Simulation summary

In the lab, BeO (P42/mnm) shows a volume of 6.97 Å³/atom (diffraction). SevenNet-l3i5 (machine-learned potential) predicts that beryllium oxide (BeO) (P4$_{2}$/mnm) has a volume of 7 Å³/atom.
DFT (PBEsol) predicts that Sc$_{6}$TiAlN$_{8}$ (Fm-3m) has a volume of 11 Å³/atom.
DFT (PBE) gives CoPd2Ni3 (Amm2) a volume of 12 Å³/atom.
rev-vdW-DF2 predicts that GeSb$_{2}$Se$_{4}$ (R3m) has a volume of 26 Å³/atom.
r2SCAN meta-GGA predicts that AgCoO2 (R-3m) has a volume of 11 Å³/atom.
r2SCAN meta-GGA gives VW2Si3Ge3 (Cm) a volume of 14 Å³/atom.
PET-OMAD-S (machine-learned potential) gives Sc$_{2}$PtCdZn$_{2}$ (Amm2) a volume of 17 Å³/atom.
SevenNet-0 (machine-learned potential) gives HfZrGe$_{2}$O$_{8}$ (P2) a volume of 13 Å³/atom.
DFT (PBE) predicts that Mg$_{5}$CdTe$_{5}$Se (P31m) has a volume of 33 Å³/atom.
r2SCAN meta-GGA predicts that Zr$_{4}$CN$_{3}$ (Pm-3m) has a volume of 12 Å³/atom.
DFT (PBE) predicts that Cu$_{3}$TaSe$_{2}$S$_{2}$ (Cmm2) has a volume of 23 Å³/atom.
rigid-ion Morse (force field) predicts that ordered Sn$_{0.5}$Ge$_{0.5}$O$_{2}$ (Pmn2$_{1}$) has a volume of 11 Å³/atom.